1. As1 Ca2 Cs2 P1 (P4mm, no. 99): PBEsol+D3(BJ) calculated Eg^dir 1.648 eV
2. Co1 Ir2 Ni1 Y2 (C2/m, no. 12): PBEsol+DMFT highest long-lived on-site d-electron moment in the paramagnetic (PM) phase 0.564 μB, largest instantaneous d-shell moment m_inst 1.556 μB, m*/m_band 1.434
3. Zr2MnZn (P4/mmm): r²SCAN density of states N(E) averaged over approximately EF ± 0.2 eV 0.780 states/eV per atom, mean magnitude of the group velocity on the Fermi surface 3.250 10⁵ m/s
4. Mo2 O4 Zn1 (Fd-3m, no. 227), uniaxial strain ε = +1.5% along [110]: PET-MAD-S 1.6 (machine-learned potential) mean atomic volume 11.1 Å³ per atom
5. Al2 Ga2 N1 P3 (P3m1, no. 156), uniaxial [0001] strain of +3%, laterally clamped: PBEsol total energy per atom referenced to zero strain 9.839 meV per atom, uniaxial tensile stress (negative in compression) 5.893 GPa
6. C20H10N2 (P-1), at 3 GPa: rVV10 electron effective mass 2.18 m_0
7. Hf1 Ir1 Sn1 (P-62m, no. 189): BLYP density of states N(E) averaged over approximately EF ± 0.2 eV 0.188 states/eV per atom
8. As2 Ga4 In3 P5 (R3m, no. 160), (0001) biaxial strain, ε = -1.5%: HSE06 calculated energy band gap 1.05 eV
9. Ca3 O1 Si1 (Imma, no. 74), (010) biaxial strain, ε = -3%: GAM mean atomic volume 20.1 Å³ per atom; vs measured: unstrained Ca3 O1 Si1 (Pnma): volume = 20.98 Å³/atom (diffraction)
10. Cd2 O5 U1 (C2/c, no. 15), (001) biaxial strain, ε = +3%: r²SCAN calculated Eg^dir 2.200 eV
11. ReF6 (rhenium hexafluoride) (R-3, no. 148): rVV10 mean atomic volume 13.9 Å³ per atom
12. Ag1 Bi1 Se4 Si1 (P1, no. 1): vdW-DF2 (remark: doubtful: it includes the strain energy of another functional's geometry) formation energy from the elements -0.18 eV atom⁻¹
13. As2 Co1 Rh1 (Pmc21, no. 26): HSE06 formation energy from the elements -0.40 eV atom⁻¹
14. Se2 Te4 Ti3 (P-6m2, no. 187): rVV10 (remark: without LO-TO splitting) ω_max(Γ) 264 cm-1
15. Ni3In4Sn (P4mm): optB88-vdW formation energy from the elements 0.02 eV atom⁻¹
16. Cd3 Mg1 S2 Te2 (R3m, no. 160): MS0 directionally averaged hole effective mass (harmonic mean) 0.295 m_0
17. SbPbF7 (P-1), at 1 GPa: HSE06 electron effective mass 1.02 m_0
18. orthorhombic barium disilicide, (010) biaxial strain, ε = +1.5%: r²SCAN electron effective mass 0.42 m_0
19. Co2 Mn1 Ni5 (Cmmm, no. 65): SevenNet-0 (machine-learned potential) formation energy from the elements 0.00 eV atom⁻¹
20. B2 TiRu, uniaxial strain ε = -0.5% along [111]: WC mean atomic volume 14.3 Å³ per atom; vs measured: unstrained TiRu (Pm-3m): volume = 14.42 Å³/atom (diffraction)
21. Ga1 Ni1 S8 W4 (F-43m, no. 216): PET-OMat-S (machine-learned potential) bulk elastic modulus 113 GPa
22. Sc3Ti3P2As3Sb (Cm): PET-MAD-S 1.6 (machine-learned potential) (remark: without LO-TO splitting) ω_max(Γ) 343 cm-1
23. As4 Cr1 Fe2 Mo1 (Pm, no. 6): vdW-DF2 magnetization M 0.68 μB per atom
24. Ir8 Ta1 (I4/mmm, no. 139): r²SCAN mean atomic volume 14.6 Å³ per atom
25. Al5 Ir1 Ti4 (P4/mmm, no. 123): r²SCAN elastic stiffness c33 178.7 GPa, elastic stiffness c44 123.5 GPa, Poisson's ratio (Hill) 0.241, polycrystalline P-wave velocity 6.700 km/s, aggregate shear-wave velocity VS 3.913 km/s, Debye temperature from elastic wave velocities 516.4 K
26. In2 Mg1 Se2 Te2 (C2, no. 5): HSE06 density 4.859 g cm⁻³, mean nearest-neighbor separation 2.658 Å, cell parameter a 8.564 Å, b-axis length 12.02 Å, unit cell dimension c 6.105 Å, β angle of the conventional unit cell 133.5 °
27. C5H13N3O3 (P-1, no. 2), (001) biaxial strain, ε = +1%: PET-OMat-S+D3(BJ) (machine-learned potential) mean atomic volume 9.0 Å³ per atom; vs measured: unstrained C5H13N3O3 (P-1): volume = 9.02 Å³/atom (120 K, diffraction)
28. Ag1 Cu1 Hg1 Se4 Sn1 (Aem2, no. 39): LDA mean atomic volume 25.6 Å³ per atom
29. Ag1 S2 Te1 (Pmn21, no. 31), P = 1 GPa: HSE06 mean atomic volume 24.1 Å³ per atom
30. C1 Ge4 Sn1 (Cm, no. 8): PET-OMAD-S (machine-learned potential) isotropic shear modulus μ (Hill approximation) 39.44 GPa, VRH Young's modulus 101.3 GPa, Poisson's ratio (Hill) 0.284, Vickers hardness (empirical model) 5.955 GPa, polycrystalline P-wave velocity 4.749 km/s, aggregate shear-wave velocity VS 2.607 km/s
31. RbCoO6I (P312): PBEsol formation energy from the elements -0.92 eV atom⁻¹
32. Co2 W1 (Fd-3m, no. 227), antiferromagnetic order between adjacent (001) planes: r²SCAN density of states N(E) averaged over approximately EF ± 0.2 eV 1.095 states/eV per atom, largest local spin magnetic moment μ_spin 1.058 μB